Measurements on Cr3GeN (P-421m) find a volume of 11.59 Å³/atom (diffraction).
Q: What does DFT-PBE give for Cr3GeN in R-3m, rhombohedral?
A: The average volume per atom is 11.4 Å³ per atom.

Q: What does GFN1-xTB (tight binding) give for ordered Sn0.125Ge0.125Si0.75 in R3m, rhombohedral (at 1 gigapascals)?
A: The average volume per atom is 23.0 Å³ per atom.

Task: estimate the hybrid DFT (HSE06) result for ordered Al0.5Ga0.5As in Cm, monoclinic.
Answer: theoretical band gap 1.53 eV

Task: estimate the B3LYP result for In3AlSc2Y2N8 in P2, monoclinic (+1.5% [001] uniaxial strain).
Answer: theoretical band gap 2.47 eV